{"formula": "rock-salt rubidium bromide", "sg": "Fm-3m", "xc": "BLYP", "bulk modulus [GPa]": 10, "experimental value": "bulk modulus 13 GPa (rocksalt, 293 K)"}
{"formula": "rock-salt NbC", "sg": "Fm-3m", "xc": "HSE06+D3", "bulk modulus [GPa]": 354, "experimental value": "bulk modulus 296 GPa"}
{"formula": "wurtzite-derived beryllium silicon nitride", "xc": "SCAN", "bulk modulus [GPa]": 237}
{"formula": "monoclinic sodium nickelate", "xc": "vdW-DF2, Reuss's bound, as under hydrostatic pressure", "bulk modulus [GPa]": 97, "experimental value": "bulk modulus 119.6 GPa (monoclinic Jahn-Teller distorted layered, 290 K, high-pressure neutron powder diffraction)"}
{"formula": "germanium-I", "xc": "B3LYP", "bulk modulus [GPa]": 61, "experimental value": "bulk modulus 75 GPa (4-coordinated)"}
{"formula": "alpha-tungsten monoboride", "xc": "rev-vdW-DF2", "bulk modulus [GPa]": 350, "experimental value": "bulk modulus 381 GPa (powder, radial X-ray diffraction in a diamond anvil cell to 36 GPa)"}
{"formula": "CeCu2Si2", "sg": "I4/mmm", "xc": "rVV10", "bulk modulus [GPa]": 111, "experimental value": "bulk modulus 125 GPa"}
{"formula": "LaRu4Sb12", "sg": "Im-3", "xc": "PET-OMat, Reuss's bound at 300 K, on a structure that the potential relaxed and DFT didn't", "bulk modulus [GPa]": 86, "experimental value": "bulk modulus 98 GPa"}
{"formula": "BaCrO4", "sg": "Pnma", "xc": "optB86b-vdW", "bulk modulus [GPa]": 55, "experimental value": "bulk modulus 53 GPa (high-pressure X-ray diffraction in methanol-ethanol)"}
{"formula": "MgIn2S4 (magnesium indium sulfide)", "sg": "Imma", "xc": "revPBE", "bulk modulus [GPa]": 61}
{"formula": "chalcopyrite ZnGeP2", "sg": "I-42d", "case": "on the r2SCAN structure", "xc": "RPA", "bulk modulus [GPa]": 87, "experimental value": "bulk modulus 79 GPa (energy-dispersive x-ray diffraction in a diamond anvil cell)"}
{"formula": "alpha-BiB3O6", "sg": "C2", "xc": "BEEF-vdW, Reuss's bound, as under hydrostatic pressure", "bulk modulus [GPa]": 35, "experimental value": "bulk modulus 38 GPa (high-pressure powder XRD)"}
{"formula": "Cs2W3O9(TeO3)", "sg": "P6_3", "xc": "BEEF-vdW, Reuss's bound, as under hydrostatic pressure", "bulk modulus [GPa]": 34}
{"formula": "clinopyroxene LiCrGe2O6", "sg": "P2_1/c", "xc": "revPBE+D3", "bulk modulus [GPa]": 105}
{"formula": "BaV2O6·H2O", "sg": "P212121", "xc": "RPBE, Reuss's bound, as under hydrostatic pressure", "remark": "it relaxed far from the starting structure", "bulk modulus [GPa]": 12}
{"formula": "layered perovskite distrontium ruthenate", "sg": "I4/mmm", "xc": "vdW-DF3-opt2", "bulk modulus [GPa]": 144}